Calculated properties

Fe₂Co₃ (R3̄m) by SevenNet-l3i5 (machine-learned potential) -> volume 11 Å³/atom
Mn₂GaGe (I4mm) by r2SCAN -> volume 16 Å³/atom
TeSeF (P1̄) by SCAN+rVV10 -> volume 22 Å³/atom
Ag₅Al₂ (I4/mmm) by PBEsol -> volume 16 Å³/atom
AgCu₂PSe₄ (I4̄2m) by r2SCAN -> volume 22 Å³/atom
Mg2GeO4 (Fd-3m) by PBEsol -> volume 10 Å³/atom; vs lab value: volume 10.01 Å³/atom (diffraction)
NbMo₆ (R3̄m) by PET-MAD-S 1.6 (machine-learned potential) -> volume 16 Å³/atom
Ga₄AlP₃As₂ (F222) by r2SCAN -> volume 21 Å³/atom